Calculated properties

## orthorhombic GeO$_{8}$Sn$_{3}$ [Cmmm, #65]
PET-OMAD-S (machine-learned potential) results
volume: 11.5 Å³/atom

## monoclinic GaInTe$_{2}$ [C2/m, #12]
r2SCAN meta-GGA results
volume: 27.8 Å³/atom

## hexagonal O$_{3}$Re [P6$_{3}$22, #182]
RPBE results
volume: 12.0 Å³/atom
experimental value: O3Re (Pm-3m): volume = 13.02 Å³/atom (diffraction)

## spinel MgGa2O4 [Fd-3m]
r2SCAN meta-GGA results
volume: 10.5 Å³/atom

## MnFePtNi9 [P4mm]
DFT (PBE) results
volume: 11.6 Å³/atom

## rhombohedral LaO$_{12}$Pb$_{3}$Ta$_{3}$ [R3m, #160]
DFT (PBEsol) results
volume: 13.1 Å³/atom

## trigonal As$_{3}$BGaIn [P3m1, #156]
PET-OMAD-S (machine-learned potential) results
volume: 21.3 Å³/atom

## RuMn3N [C2]
DFT (PBE) results
remark: not the ground state; doubtful
volume: 11.4 Å³/atom